GGA-PBE predicts that ordered Sn₀.₁₂₅Si₀.₃₇₅Ge₀.₅ (P3m1) ((0001) plane strained biaxially by +2.4%) has a V/N of 24.9 Å³/atom.
PBE+D3(BJ) predicts that 1T-tin diselenide has a cell length a of 3.835 Å, a lattice parameter c of 6.000 Å, a crystal density of 6.013 g/cm³ and a mean nearest-neighbour distance of 2.727 Å. When SnSe2 (P-3m1) is measured, a = 3.811, c = 6.137 Å (powder X-ray diffraction) and the density is 6.01 g/cm³ (trigonal).